formula	symmetry	case	method	remark	result	measured
Ge$_{4}$S$_{2}$SeTe	Pm	+2% biaxial strain parallel to (001), zero out-of-plane strain	rev-vdW-DF2	-	average nearest-neighbor distance ⟨d$_{NN}$⟩ 2.514 angstrom; smallest first-neighbour distance of germanium 2.412 angstrom; first-shell Ge bond distance (max.) 2.624 angstrom	-
RuFeSe$_{4}$	P2/m	-	MACE-MPA-0 (machine-learned potential)	-	bulk modulus B 114 GPa	-
BaAl$_{2}$ZrO$_{6}$	P4/mmm	-	PBEsol	-	bulk modulus B 201 GPa	-
wurtzite InN	P63mc	-	GFN1-xTB (tight binding)	-	cell volume per atom 17.4 Å³ per atom	volume 15.39 Å³/atom (diffraction)
Mn$_{3}$Fe$_{2}$Ni$_{5}$	P4/mmm	+1.5% biaxial strain parallel to (001), zero out-of-plane strain	LDA	-	D(E) averaged from about 0.2 eV below to about 0.2 eV above E$_{F}$ 0.991 states/eV per atom; near-E$_{F}$ spin polarization -59.12 %; largest atomic spin magnetic moment 3.443 Bohr magnetons	-
h-BN	-	biaxially strained by +0.75% in the (0001) plane	GW (G0W0@PBE)	-	theoretical E$_{g}$ 5.00 eV	unstrained BN (hexagonal, P63/mmc): band gap 6.0 eV (direct)
SnGeSi$_{2}$O$_{8}$	Pm	biaxially strained by -0.75% in the (001) plane	PBEsol	-	cell volume per atom 9.2 Å³ per atom	-
CsNaF2	R-3m	-	r2SCAN+D3(BJ)	-	theoretical E$_{g}$ 6.19 eV	-
ZnN$_{2}$O$_{6}$	Pa-3	biaxially strained by -1.5% in the (110) plane	SevenNet-0 (machine-learned potential)	-	cell volume per atom 12.2 Å³ per atom	-
Ti$_{2}$TaNbAl$_{12}$	Pmmm	-1% strain applied along the [100] axis	r2SCAN	-	theoretical E$_{g}$ 0.00 eV	-
W$_{3}$MoSe$_{8}$	Pmm2	at a pressure of 1.5 GPa	PBEsol	-	orientationally averaged effective hole mass (harmonic average) 0.793 m0	-
Cr$_{3}$NbN$_{4}$	P4/mmm	-	r2SCAN+rVV10	-	theoretical E$_{g}$ 0.00 eV	-
HfTiGeSi$_{3}$	C2	+1% strain applied along the [100] axis	LDA	-	D(E) averaged from about 0.2 eV below to about 0.2 eV above E$_{F}$ 0.347 states/eV per atom	-
LaPrCl$_{6}$	P-6	+2.4% biaxial strain parallel to (0001), zero out-of-plane strain	r2SCAN	-	largest atomic spin magnetic moment 1.857 Bohr magnetons	-
InPS4	I-4	at 1 GPa	PBE	-	orientationally averaged effective hole mass (harmonic average) 0.846 m0	-
CuInHfTiO6	R3	-	r2SCAN	doubtful	effective mass of electrons 2.34 m0	-